When SrMg<sub>3</sub>Si<sub>4</sub>O<sub>12</sub> in C2 is calculated with r2SCAN meta-GGA, the calculated band gap is 5.51 eV.
We ran GW (G0W0 from HSE06) on KTaOCl<sub>4</sub> in C2 and found that its calculated band gap is 5.89 eV.
When SrIn<sub>2</sub>I<sub>8</sub> in C2/m is calculated with HSE06 hybrid DFT, the calculated band gap is 2.73 eV.
We ran HSE06 hybrid DFT on TiMoN<sub>2</sub> in P6<sub>3</sub>/mmc and found that its calculated band gap is 0.00 eV.
When Ca<sub>4</sub>AsI<sub>5</sub> in C2/m is calculated with HSE06 hybrid DFT, the calculated band gap is 2.79 eV.
We ran HSE06 hybrid DFT on Ca<sub>2</sub>BN<sub>2</sub>F in Pnma and found that its calculated band gap is 4.13 eV.
We ran HSE06 hybrid DFT on CuAlMo<sub>2</sub>O<sub>8</sub> in C2/c and found that its calculated band gap is 1.32 eV.
We ran HSE06 hybrid DFT on CuAl<sub>3</sub>P<sub>2</sub>Se<sub>2</sub> in P-4m2 and found that its calculated band gap is 1.90 eV.
When AcOF in F-43m is calculated with HSE06 hybrid DFT, the calculated band gap is 5.77 eV.
We ran HSE06 hybrid DFT on Nd<sub>2</sub>GaTe in Cmcm (remark: 4f levels left out) and found that its calculated band gap is 0.00 eV.
When Sr<sub>5</sub>Ca<sub>3</sub>Si<sub>4</sub> in Pm is calculated with HSE06 hybrid DFT, the calculated band gap is 0.82 eV.
When NaTl<sub>3</sub>F<sub>6</sub> in Fm-3m is calculated with HSE06 hybrid DFT, the calculated band gap is 4.87 eV.
When ZrMoN<sub>2</sub> in P6<sub>3</sub>/mmc is calculated with HSE06 hybrid DFT, the calculated band gap is 0.00 eV.
When KLiTe in P4/nmm is calculated with HSE06 hybrid DFT, the calculated band gap is 3.28 eV.
When PdV2O6 in C2/c is calculated with HSE06 hybrid DFT, the calculated band gap is 2.30 eV.
Experimentally, CuTaO3 (R-3c) has a band gap of 2.23 eV (powder, diffuse reflectance). We ran HSE06 hybrid DFT on CuTaO<sub>3</sub> in C2/m and found that its calculated band gap is 2.88 eV.
We ran r²SCAN+rVV10 on SnP<sub>2</sub>Se<sub>6</sub> in R3 and found that its calculated band gap is 0.90 eV.
We ran GW (G0W0 from HSE06) on Ta<sub>2</sub>SbO<sub>6</sub>F in Imma (start: HSE06) and found that its calculated band gap is 4.10 eV.
We ran r2SCAN meta-GGA on δ-YH2 in Fm-3m and found that its calculated band gap is 0.00 eV.
When BaGa2SiSe6 (alloy, R3) is measured, the band gap is 2.88 eV. When BaGa<sub>2</sub>SiSe<sub>6</sub> in P1 is calculated with HSE06 hybrid DFT, the calculated band gap is 3.18 eV.
We ran r2SCAN meta-GGA on CePdSn in Pnma and found that its calculated band gap is 0.00 eV.
When BaAu<sub>3</sub>Sb in Cmcm is calculated with r2SCAN meta-GGA, the calculated band gap is 0.00 eV.
When Ga2Te3 (F-43m) is measured, the band gap is 1.1 eV (298 K). When Ga<sub>2</sub>Te<sub>3</sub> in Cc is calculated with HSE06 hybrid DFT, the calculated band gap is 1.35 eV.
When rhodonite (MnSiO<sub>3</sub>) is calculated with r²SCAN+U, the calculated band gap is 3.25 eV.
When Hf<sub>6</sub>Al<sub>7</sub> in R-3m is calculated with r2SCAN meta-GGA, the calculated band gap is 0.00 eV.
We ran r2SCAN meta-GGA on Nb<sub>3</sub>Zn<sub>3</sub>N in Fd-3m and found that its calculated band gap is 0.00 eV.
When Sn5S6 in C2/m is calculated with GW (G0W0 from HSE06), the calculated band gap is 1.07 eV.
We ran HSE06 hybrid DFT on LiTb<sub>2</sub>RuO<sub>6</sub> in P2<sub>1</sub>/c (remark: 4f levels left out) and found that its calculated band gap is 2.54 eV.
We ran HSE06 hybrid DFT on Au<sub>2</sub>GeSeS<sub>2</sub> in Cmc2<sub>1</sub> and found that its calculated band gap is 1.76 eV.
We ran r2SCAN meta-GGA on Hf4N3 in R3m and found that its calculated band gap is 0.00 eV.
Experimentally, MoGe2 (phase not stated) has a band gap of 0 eV (metallic, no gap). When beta-MoGe<sub>2</sub> is calculated with r2SCAN meta-GGA, the calculated band gap is 0.00 eV.
We ran r2SCAN meta-GGA on BaP<sub>2</sub> in P2<sub>1</sub>/c and found that its calculated band gap is 0.77 eV.